DFT-r2SCAN gives Ca3 Cu2 P4 Zn2 (space group No. 164) a shear modulus G of 54 GPa and an E of 132 GPa.
DFT-r2SCAN predicts that F6 Li1 Mg1 Ti1 (space group No. 149) (remark: the magnetic order is undecided) has a highest magnetic moment on any atom of 0.72 μ_B, a μ_0M_s of 0.12 T and an energy advantage of parallel spin alignment over the best alternative arrangement of -1 meV per magnetic atom.
AMSET without the carriers' screening of phonons (r2SCAN's bands fitted to HSE06's, with spin-orbit coupling) predicts that Cu2 Te4 Tl1 V1 (space group No. 9) (temperature: 600, bands: hse06, carriers: holes, doping: 19) has a hole mobility at 600 K (AMSET) of 10 cm² V⁻¹ s⁻¹, a μ_h (AMSET, 600 K, second-best axis) of 12 cm² V⁻¹ s⁻¹, a relative contribution of polar optical phonons to hole scattering in the pure crystal at 600 K of 96 %, a 1/τ_POP (holes, pure crystal, 600 K) of 184.8 per ps, a μ_p from AMSET at 600 K and 10¹⁹ holes/cm³ of 9 cm² V⁻¹ s⁻¹ and an AMSET-predicted p-type electrical conductivity at a carrier density of 10¹⁹ cm⁻³ and T = 600 K of 15 S/cm.
DFT-r2SCAN gives ordered NaSn₀.₅Ge₀.₅I₁.₅Br₁.₅ (space group No. 11) a r2SCAN electronic dielectric constant of 4.44.
a photodiode's simulation (drift-diffusion, with HSE06's gap and AMSET on r2SCAN's bands) predicts that Al1 O4 V1 (space group No. 12) (wavelength: 266, thickness: 1000, diameter: 30, bias: 2, gap: HSE06, bands: semilocal) has a quantum efficiency at a wavelength of 266 nm of 100 % and a J_sat of 542.1 A/cm².
r2SCAN+rVV10 with the gap of HSE06, with independent particles gives ordered AgCu₂TaTe₀.₅Se₃.₅ (space group No. 6) an imaginary refractive index k of the film at 193 nm of 1.31 and a refractive index n of the film at 193 nm of 2.38.
When Ti5Ge3 (P63/mcm) is measured, the formation enthalpy is -558 kJ/mol (give or take 0.052, by the third law with an estimated entropy, at 298 K, by Knudsen effusion mass spectrometry). DFT-r2SCAN gives Ti5Ge3 (space group I4/mcm) a heat of formation of -0.72 eV/atom.
a learned potential, quasi-harmonic to first order, on a structure that the potential relaxed and DFT didn't predicts that As2 Pd7 Pm1 (space group No. 225) has an α_L (directional avg., 300 K, ML potential) of 14.9 ppm/K, a linear thermal expansivity α averaged over 300–1000 K with a machine-learned force field of 15.2 ppm/K, an average Grüneisen parameter at room temperature from a machine-learning potential of 2.78, a thermal pressure coefficient αK_T at room temperature (MLIP) of 6.83 MPa/K, an a-axis CTE at room temperature (MLIP) of 14.9 ppm/K and a linear thermal expansivity parallel to b at room temperature (machine-learned force field) of 14.9 ppm/K.